DFT results

PBEsol predicts that CoAgNi2 in P6/mmm (on the lattice of CoAgCu2) has a density of states within about 0.4 eV of the Fermi level of 1.617 states/eV per atom, a spin polarisation near the Fermi level of -75.64 % and a largest spin moment on one atom of 1.874 μB. PBEsol predicts that CrTaN2 in #123 (FM state) has a density of states within about 0.4 eV of the Fermi level of 0.430 states/eV per atom, a spin polarisation near the Fermi level of 9.90 % and a largest spin moment on one atom of 2.316 μB. PBEsol gives TiTaC in Imma (+2.25% biaxial strain in the (001) plane) (remark: doubtful: the average over energy may be far from the value at the Fermi level itself, and can even change the other way) a density of states within about 0.4 eV of the Fermi level of 0.608 states/eV per atom. LDA predicts that AlB5P6 in #38 has a density of states within about 0.4 eV of the Fermi level of 0.067 states/eV per atom. PBE+D3(BJ) predicts that Cd2SbBr in #156 (pressure: 4 GPa) has a density of states within about 0.4 eV of the Fermi level of 0.216 states/eV per atom. PBEsol gives Co3Ni2Cu3Al8 in Pmm2 (at 20 GPa) a density of states within about 0.4 eV of the Fermi level of 0.359 states/eV per atom, a spin polarisation near the Fermi level of 3.88 % and a largest spin moment on one atom of 0.291 μB. LDA predicts that Ge9Si2C5 in Pm has a density of states within about 0.4 eV of the Fermi level of 0.270 states/eV per atom. SCAN predicts that ZrFe6Ge6 in #191 has a density of states within about 0.4 eV of the Fermi level of 0.490 states/eV per atom, a spin polarisation near the Fermi level of -15.25 % and a largest spin moment on one atom of 2.484 μB. Measurements on it find an ordered moment of 1.96 μB (for Fe, 2 K, powder neutron diffraction). r2SCAN gives CoNi3Si8 in #65 ([100], [001] shear strain component = +4.5%) a density of states within about 0.4 eV of the Fermi level of 0.163 states/eV per atom, an energy relative to the unstrained cell of 4.873 meV/atom and a shear stress of 2.540 GPa. PBE predicts that Nb2CN in #12 (remark: doubtful) has a density of states within about 0.4 eV of the Fermi level of 0.433 states/eV per atom. LDA predicts that Mo3VS8 in #25 has a density of states within about 0.4 eV of the Fermi level of 0.245 states/eV per atom. r2SCAN predicts that Nb2Mo2Ge3Si5 in Amm2 has a density of states within about 0.4 eV of the Fermi level of 0.280 states/eV per atom. RPBE gives SnSi2Ge3 in #8 a density of states within about 0.4 eV of the Fermi level of 0.076 states/eV per atom and an energy relative to the Cm order with 44% unlike pairs of 3.467 meV/atom. LDA gives ZnCo2Te4 in #227 a density of states within about 0.4 eV of the Fermi level of 0.566 states/eV per atom. PBEsol predicts that Fe7Co5Ni2 in #10 (-1% [001] uniaxial strain) has a density of states within about 0.4 eV of the Fermi level of 0.898 states/eV per atom, a spin polarisation near the Fermi level of -63.68 %, a largest spin moment on one atom of 2.677 μB, an energy relative to the unstrained cell of 0.247 meV/atom and a uniaxial stress, positive in tension of -0.666 GPa. PBEsol predicts that Sn6O in #163 has a density of states within about 0.4 eV of the Fermi level of 0.485 states/eV per atom. optB88-vdW gives Pb11Bi in Pmm2 (+0.8% uniaxial strain along [001]) (remark: doubtful) a density of states within about 0.4 eV of the Fermi level of 0.523 states/eV per atom. PBEsol gives Mg2NiCd2Zn in F222 (-1% uniaxial strain along [100]) a density of states within about 0.4 eV of the Fermi level of 0.316 states/eV per atom, an energy relative to the unstrained cell of 0.357 meV/atom and a uniaxial stress, positive in tension of -0.616 GPa. rev-vdW-DF2 gives Ti4SSe6Te in #156 a density of states within about 0.4 eV of the Fermi level of 0.361 states/eV per atom. PBE+D3(BJ) gives Cu4S3Se in #156 a density of states within about 0.4 eV of the Fermi level of 0.821 states/eV per atom. WC gives Nb3GeO8 in #123 (remark: doubtful) a density of states within about 0.4 eV of the Fermi level of 0.381 states/eV per atom. PBEsol gives ZrMnSi in #62 (magnetic moments reversed on every other (010) plane) a density of states within about 0.4 eV of the Fermi level of 0.722 states/eV per atom, a largest spin moment on one atom of 2.120 μB and an energy relative to the ferromagnetic start of 2.29 meV per Mn atom. PBEsol gives WZrC2 in #156 a density of states within about 0.4 eV of the Fermi level of 0.358 states/eV per atom. PBE gives Co4B3 in #15 ((100) plane strained biaxially by +3%) a density of states within about 0.4 eV of the Fermi level of 0.948 states/eV per atom, a spin polarisation near the Fermi level of -25.07 %, a largest spin moment on one atom of 0.362 μB, an energy relative to the unstrained cell of 17.78 meV/atom and a mean in-plane stress, positive in tension of 10.85 GPa.